Calculated properties

## tetragonal In2SbTe (No. 123)
r2SCAN meta-GGA results
ΔH_f: -0.25 eV atom⁻¹

## monoclinic niobium vanadium oxide NbV3O10 (No. 7)
r²SCAN+U results
ΔH_f: -2.43 eV atom⁻¹

## cubic promethium palladium arsenide PmPd7As2 (No. 225)
r2SCAN meta-GGA results
ΔH_f: -0.56 eV atom⁻¹

## trigonal indium sulfide In3S4 (No. 156)
DFT (PBEsol) results
ΔH_f: -0.56 eV atom⁻¹

## trigonal yttrium aluminum carbide YAl2C2 (No. 164)
r2SCAN meta-GGA results
ΔH_f: -0.42 eV atom⁻¹

## tetragonal lithium copper oxide LiCuO (No. 139)
r2SCAN meta-GGA results
ΔH_f: -1.29 eV atom⁻¹
observed: formation enthalpy = -391.1 kJ/mol (powder, 298 K, HCl solution calorimetry at room temperature)

## orthorhombic potassium ferrite (KFeO2) (No. 61)
r²SCAN+U results
ΔH_f: -1.80 eV atom⁻¹
observed: formation enthalpy = -691 kJ/mol (298 K, thermochemical tables)

## Cs3VTe3S (Pnma)
r²SCAN+rVV10 results
ΔH_f: -1.10 eV atom⁻¹